DFT results

PBEsol predicts that ordered Sn0.5Ge0.5Te in Cm, #8 (-1.5% biaxial strain in (100), no Poisson relaxation) has an energy relative to the unstrained cell of 5.401 meV/atom and a mean in-plane stress, positive in tension of -1.842 GPa.

AM05 gives KLaBiTaO6 in P4mm, #99 a hole mass (harmonic mean over directions) of 0.851 m_e.

PBEsol predicts that TaMoIr3Co3 in Amm2 (-0.75% biaxial strain in the (010) plane) has a lattice constant a of 4.229 Å, a lattice constant b of 5.400 Å, a lattice constant c of 9.084 Å, a density of 16.50 g/cm³, a mean distance to the nearest neighbour of 2.549 Å and a shortest distance from Co to its first shell of neighbours of 2.505 Å.

PBEsol gives δ-ZrH2 a density of 5.729 g/cm³, a mean distance to the nearest neighbour of 2.063 Å, a lattice constant a of 4.764 Å and a mean distance from the Zr site to its 8 nearest neighbours of 2.063 Å. In the lab, ZrH2 (phase not stated) shows a density of 5.6 g/cm³ (tetragonal).

PET-MAD-S 1.6 (machine-learned potential) gives B20 CoSi in P2_13, #198 (uniaxially strained by -1.5% along [110]) an energy relative to the unstrained cell of 2.350 meV/atom and a uniaxial stress, positive in tension of -4.806 GPa.

SCAN predicts that CrTeO6 in P4mm, #99 (under 20 GPa) has a theoretical band gap of 0.21 eV.

PET-MAD-S 1.6 (machine-learned potential) gives Ti3Nb2Al3 in P6_3/mcm, #193 a formation energy of -0.30 eV per atom.

PBE gives AuMn in Pm-3m, #221 (remark: not the ground state) a volume of 16.8 Å³ per atom.

PBE+U gives Na2Mn4Zn2O7 in P42/mnm a largest spin moment on one atom of 4.490 μB.

PBE predicts that MnP-type CrP has a volume of 12.2 Å³ per atom. Experiment gives it a volume of 12.47 Å³/atom (diffraction).

PBE predicts that pyrite-type PdAs2 has a density of states within about 0.4 eV of the Fermi level of 0.271 states/eV per atom.

PBE predicts that Ti3Pt2CuAl6 in Imm2, #44 (remark: doubtful: it includes the strain energy of another functional's geometry) has a formation energy of -0.58 eV per atom.